Simulation summary

Calculations on niobium pentoxide (Nb$_2$O$_5$) (Pbam) with PBE yield a volume of 17.8 Å³ per atom. In experiments on Nb2O5 (C2/c), the volume is 11.91 Å³/atom (diffraction). With PET-OMat-S (machine-learned potential), we obtain for Mo$_3$WTa$_3$ (R3m) ((0001) plane strained biaxially by -1.5%) an energy relative to the unstrained cell of 7.384 meV/atom and a mean in-plane stress, positive in tension of -4.769 GPa. Calculations on germanium selenide (GeSe) (P6$_3$mc) with rVV10 yield a density of 4.229 g/cm³, a mean distance to the nearest neighbour of 2.628 Å, a lattice constant a of 4.803 Å, a lattice constant c of 5.961 Å and a shortest distance from Ge to another atom of 2.628 Å. Experimentally, GeSe (Pnma) has a density of 5.6 g/cm³. Calculations on Al$_3$AsSb$_2$ (Imm2) ((001) plane strained biaxially by +2.4%) with GW (G₀W₀@PBEsol) yield a calculated band gap of 1.39 eV. Calculations on ordered GaTe$_{0.25}$Se$_{0.25}$S$_{0.5}$ (Fmm2) with SevenNet-0 (machine-learned potential) yield a lowest optical phonon at the zone centre (negative if imaginary) of -72.33 cm⁻¹. Calculations on BAlAsSb (P3m1) with PET-MAD-S 1.6 (machine-learned potential) yield an elastic constant C44 of 39.23 GPa, a Poisson's ratio (Hill average) of 0.224, a Vickers hardness (empirical estimate) of 7.906 GPa, a longitudinal speed of sound in a polycrystal of 5.600 km/s, a transverse speed of sound in a polycrystal of 3.339 km/s and an elastic Debye temperature of 400.6 K. With SCAN, we obtain for Nb$_2$PbBaO$_6$ (P4mm) ((001) plane strained biaxially by +2%) a density of states within about 0.2 eV of the Fermi level of 0.298 states/eV per atom. Calculations on ordered Sn$_{0.5}$Si$_{0.25}$Ge$_{0.25}$O$_2$ (Cmmm) with rigid-ion Morse (force field) (remark: without LO-TO splitting) yield a top optical phonon of 932 cm⁻¹. Calculations on ordered LiTa$_{0.5}$Nb$_{0.5}$O$_3$ (R$\bar{3}$) (ε_[11$\bar{2}$0] = +1%, uniaxial) with LDA yield a calculated band gap of 2.80 eV. With RPBE, we obtain for wolframite-type scandium tantalate (P2/c) (remark: doubtful: it includes the strain energy of another functional's geometry) an energy of formation of -3.00 eV per atom. With PBE+D2, we obtain for a 2D slab of indium monosulfide (InS) (uniaxially strained in-plane by +1.6%, normal to a shortest lattice vector) an ionization potential of 6.32 eV. Calculations on ordered GeS$_{0.5}$Se$_{0.5}$ (R$\bar{3}$m) with PBE yield a volume of 21.5 Å³ per atom.